| Crystal | Symmetry | Case | Functional | Remark | Result | experimental value |
|---|---|---|---|---|---|---|
| IrRuGeSi | P4mm | - | DFT-PBEsol | - | c-axis resistivity scaling figure of merit (ρ0λ) 10.04 10⁻¹⁶ Ω m² | - |
| ordered In0.5Ga0.5S | P-6m2 | using the InGaSe2 cell parameters | PBE0@PBE | - | calculated bandgap 1.87 eV | - |
| lithium vanadium fluoride (LiVF4) | I4_1md | - | DFT-PBEsol | doubtful | electronic density of states near the Fermi level (within about 0.4 eV) 0.508 states/eV per atom; spin polarisation in the vicinity of the Fermi level 100 % | - |
| cadmium indium vanadium oxide (Cd2InVO6) | C2/m | - | DFT (LDA) | doubtful: it includes the strain energy of another functional's geometry | E_f -1.77 eV atom⁻¹ | - |
| rutile hafnium(IV) oxide | - | - | DFT-PBEsol | - | ρ_calc 9.286 g/cc; avg. NN distance rNN 2.087 Å; cell length a 4.839 Å | HfO2 (tetragonal, P42/nmc): density 10.01 g/cm³ (high-temperature phase) |
| δ-molybdenum mononitride | P6_3mc | - | DFT-r2SCAN | - | cell length a 5.734 Å; unit cell dimension c 5.642 Å; ρ_calc 9.091 g/cc; avg. NN distance rNN 2.142 Å; minimum distance from Mo to its nearest neighbors 2.130 Å; distance from molybdenum to the furthest atom in its first coordination sphere 2.219 Å | a = 5.737, c = 5.619 Å (powder, neutron diffraction); MoN (hexagonal): density 9.18 g/cm³ (theoretical density) |
| α-elemental tantalum | - | - | DFT-r2SCAN | - | stiffness matrix element C44 82.09 GPa; isotropic Poisson ratio (VRH) 0.342; polycrystalline longitudinal elastic wave velocity vl 4.259 km s⁻¹; aggregate shear-wave velocity VS 2.087 km s⁻¹; elastic-constant Debye temperature TD 265.5 K | C44 82 GPa (bcc), Poisson's ratio 0.35 (bcc, soft annealed), longitudinal speed of sound 4100 m/s, or 4.1 km/s (bcc), transverse speed of sound 2.039 km/s (300 K, Hill average of single-crystal elastic constants), Debye temperature 231 K (calorimetric, low-temperature limit, normal state) |
| MgSr2B2O6 | C2/m | - | WC | - | E_f -2.96 eV atom⁻¹ | - |
| Ti2CSi | Pmm2 | - | MACE-MPA-0 (machine-learned potential) | - | bulk modulus K 124 GPa | - |
| ordered Zr0.25Ti0.75Si | P2_1/m | +2.25% [010] uniaxial strain, lateral dimensions fixed | DFT-r2SCAN | - | avg. NN distance rNN 2.527 Å; minimum distance from Zr to its nearest neighbors 2.656 Å; distance from zirconium to the furthest atom in its first coordination sphere 2.850 Å | - |
| Nb-Ti compound NbTi | Pm-3m | - | PBE+SOC | - | electronic density of states near the Fermi level (within about 0.2 eV) 2.042 states/eV per atom; average Fermi velocity 3.716 10⁵ m/s | - |
| Hf-Ta compound HfTa | P-3m1 | - | rSCAN | - | electronic density of states near the Fermi level (within about 0.2 eV) 1.389 states/eV per atom; average Fermi velocity 3.171 10⁵ m/s | - |
| MnZnSeTe | Pm | - | MACE-MPA-0 (machine-learned potential) | - | E_f -0.29 eV atom⁻¹ | - |
| Cd2SeTe | P-4m2 | -2.4% biaxial strain in the (001) plane | PBE+D3(BJ) | without LO-TO splitting | ω_max(Γ) 172 cm⁻¹ | - |
| WC-type niobium(III) nitride | - | (0001) biaxial strain, ε = -4.5% | LAK | - | cell volume per atom 10.3 A^3/atom | unstrained NbN (P-6m2): volume 10.44 Å³/atom (diffraction) |
| rock-salt SrSe | Fm-3m | +2.4% uniaxial strain along [001], other dimensions held | DFT-PBEsol | - | wavenumber of the lowest-lying optical phonon at the Brillouin zone centre (negative if imaginary) 112.3 cm⁻¹; average electronic part of the relative permittivity 5.344; mean long-wavelength refractive index 2.312; birefringence (ne − no) -0.011 | unstrained SrSe (Fm-3m): refractive index 2.22 (at 589 nm); unstrained SrSe (rock-salt, Fm-3m): electronic permittivity 4.9 |